DFT results

At the optB88-vdW level, TiRhNiAl [F-43m] shows an average volume per atom of 14 A^3/atom.
According to GW (G0W0@r²SCAN), rhombohedral InGa₅Sb₆ [R3] has a computed direct band gap of 0.550 eV.
At the DD-r²SCANH level, ScGaAlN3 [Imm2] (at 5 GPa) shows a computed band gap of 3.2 eV.
At the r2SCAN level, Mo3PtSe8 [R-3] shows a ΔH_f of -0.3 eV/atom.
According to r2SCAN, tetragonal BaAgSn₃ [I4mm] has a ΔH_f of -0.4 eV/atom.
At the r2SCAN level, La3YO [Pm-3m] (at 0.5 GPa) (remark: without LO-TO splitting) shows a highest Γ-point phonon frequency of 269 cm-1.
According to rVV10, CdI2-type zirconium ditelluride (uniaxial strain ε = +2% along [112̄0]) has a lowest Γ-point phonon frequency excluding acoustic modes (imaginary reported as negative) of 96.53 cm-1.
According to rVV10, trigonal ZrHf₂S₃Se₃ [P3m1] has a C13 of 11.38 GPa, a C33 of 42.65 GPa, a C44 of 10.34 GPa and an isotropic Poisson ratio (VRH) of 0.239.
According to PBEsol, tetragonal W₂Rh₂CuAl₃ [P4mm] (at the lattice parameters of W₂Ag₂CuAl₃) has a phonon contribution to the basal-plane electrical resistivity at room temperature of 45.11 uOhm cm, a phonon contribution to the c-axis resistivity at room temperature of 130.2 uOhm cm, a dimensionless electron–phonon coupling λ_el-ph of 0.381 and an electron mean free path (EMFP) at room temperature of 3.803 nm.
According to PBEsol, tetragonal Fe₂CoPt₂Ni [P4mm] has an average volume per atom of 12 A^3/atom.
According to mBEEF, rhombohedral ZnIn₂TiO₆ [R3] has a computed band gap of 2.9 eV.
At the HSE06 level, tetragonal Y₂CoNiB₂N₂ [P4̄m2] (remark: doubtful: it includes the strain energy of another functional's geometry) shows a ΔH_f of -1.1 eV/atom.
At the r2SCAN level, cubic ordered In₀.₂₅Al₀.₇₅Sb [P4̄3m] (at a pressure of 2 GPa) shows a lowest Γ-point phonon frequency excluding acoustic modes (imaginary reported as negative) of 49.95 cm-1, a directionally averaged lattice thermal conductivity κ_L at room temperature of 21.28 W/(m K) and a directionally averaged lattice thermal conductivity at room temperature without isotope scattering of 21.51 W/(m K).
According to Stillinger-Weber (force field), hexagonal zinc telluride [P6₃mc] (remark: without LO-TO splitting) has a highest Γ-point phonon frequency of 280 cm-1. In experiments on ZnTe (zinc blende, F-43m), the highest zone-centre phonon is 177 cm⁻¹ (single crystal, 300 K, off-resonance Raman).
At the PET-OMat-S (machine-learned potential) level, tetragonal NbMo₅Pt₂ [P4̄m2] shows a C44 of 52.14 GPa, an isotropic Poisson ratio (VRH) of 0.357, a polycrystalline longitudinal elastic wave velocity v_l of 5.211 km/s, a transverse wave speed c_T in a polycrystalline solid of 2.454 km/s and a Debye temperature (elastic) of 326.4 K.
According to r²SCANh, monoclinic AgInTe₂O₈ [C2/m] has a computed band gap of 1.3 eV.